First-principles data

We ran HSE06 on B19 WIr (-0.75% (010) biaxial strain) (remark: without LO-TO splitting) and found that its maximum zone-center phonon frequency (no LO-TO splitting) is 197 cm^-1.
We ran PBEsol on Co₄Pd₅ (I4/mmm, tetragonal) and found that its bulk elastic modulus is 205 GPa.
We ran PET-OMat-S (machine-learned potential) on CdZn2S2Se (Imm2) and found that its formation enthalpy is -0.72 eV per atom.
We ran r2SCAN on AsNO (I2₁2₁2₁, orthorhombic) and found that its bulk elastic modulus is 45 GPa.
When AlGa2B2P5 (Imm2) is calculated with PBEsol, the formation enthalpy is -0.29 eV per atom.
When CaB₂C₂ (Pnnm, orthorhombic) is calculated with PBEsol, the formation enthalpy is -0.24 eV per atom.
We ran HSE06 on BeZnSi₂As₄ (I-42m, tetragonal) and found that its calculated Eg^dir is 1.356 eV and its hole eff. mass (directional harmonic avg.) is 0.221 mₑ.
When LaTaNbIr₂ (F222, orthorhombic) is calculated with PBEsol+DMFT, the largest long-lived d-shell local moment in the paramagnetic state is 0.085 Bohr magnetons, the largest instantaneous d-shell moment m_inst is 1.718 Bohr magnetons and the quasiparticle mass renormalization is 1.024.
When MgBeGe₂P₄ (I-4, tetragonal) (fixed MgBeSn₂P₄ cell) is calculated with r2SCAN, the mean NN distance is 2.389 angstrom and the Ge-site bond length averaged over the 4 nearest neighbours is 2.426 angstrom.
When beta-zirconium molybdate (-2.4% uniaxial deformation along [010]) is calculated with r2SCAN, the maximum first-shell Mo–neighbour separation r_max is 2.063 angstrom and the avg. transverse strain εT is 0.646 %.
When ordered In₀.₆Ga₀.₄As (R3m, rhombohedral) (fixed In₃Ga₂P₅ cell) is calculated with r2SCAN, the mean NN distance is 2.443 angstrom and the As-site bond length averaged over the 4 nearest neighbours is 2.484 angstrom.
We ran HSE06 on CaMgTe₂ (P4/mmm, tetragonal) (remark: doubtful: it includes the strain energy of another functional's geometry) and found that its enthalpy of mixing ΔH_mix from the Fm-3m end members CaTe and MgTe is 55.99 meV atom⁻¹.
We ran SevenNet-l3i5 (machine-learned potential) on TbRu₂B₂ (I4/mmm, tetragonal) and found that its formation enthalpy is -0.52 eV per atom.
We ran HISS on A15 Ti₃Pt and found that its mean atomic volume is 15.6 Å^3/atom. In the lab, it shows a volume of 15.91 Å³/atom (diffraction).
When Hf₃PtS₃Se₅ (P3m1, trigonal) (+1% (0001) biaxial strain) is calculated with r2SCAN+rVV10, the unit-cell parameter a is 3.724 angstrom, the lattice parameter c is 23.47 angstrom, the ρ_calc is 7.197 g/cm^3, the mean NN distance is 2.577 angstrom, the shortest bond length from Se to its first coordination sphere is 2.501 angstrom and the maximum first-shell Se–neighbour separation r_max is 2.678 angstrom.
We ran HSE06 on D022 VNi₃ and found that its calculated band gap is 0.00 eV.
We ran r2SCAN+rVV10 on LaRhP (I4₁md, tetragonal) and found that its mean atomic volume is 20.3 Å^3/atom.
When MnTe (F-43m) (on the lattice of MgTe) is calculated with WC, the magnetization M is 2.49 Bohr magnetons per atom.
When Y₂PtAg (P4/mmm, tetragonal) is calculated with r2SCAN, the bulk resistivity at room temperature is 20.8 μΩ cm.
When TiNbMo₄ (F-43m, cubic) is calculated with r2SCAN, the mean atomic volume is 16.9 Å^3/atom.
We ran HSE06 on ScTa₃Ag₄ (I4mm, tetragonal) and found that its C33 is 171.5 GPa, its C44 is 90.44 GPa, its Voigt-Reuss-Hill Poisson ratio ν_VRH is 0.341, its polycrystalline P-wave velocity is 4.084 km s⁻¹, its vt (polycrystal) is 2.007 km s⁻¹ and its θD from elastic constants is 255.9 K.
We ran TM on WRuAl (I4mm, tetragonal) and found that its electronic DOS in a window of about ±0.2 eV centered on the Fermi energy is 0.459 states/eV per atom, its average electron speed at the Fermi level is 4.764 10⁵ m/s, its polarization-averaged intraband plasma energy is 4.683 eV, its ωp (basal plane) is 4.569 eV, its unscreened plasma frequency along c is 4.904 eV and its ⟨ρλ⟩ (orientational average) is 12.08 10⁻¹⁶ Ω m².
We ran AM05 on InB₃N₄ (Cm, monoclinic) and found that its electron band mass is 0.36 mₑ.
We ran PBEsol on TiCo2Al2 (I4/mmm) (at 6 GPa) and found that its unit-cell parameter a is 2.719 angstrom, its lattice parameter c is 16.94 angstrom, its ρ_calc is 5.824 g/cm^3, its mean NN distance is 2.475 angstrom, its shortest bond length from Co to its first coordination sphere is 2.377 angstrom and its maximum first-shell Co–neighbour separation r_max is 2.917 angstrom.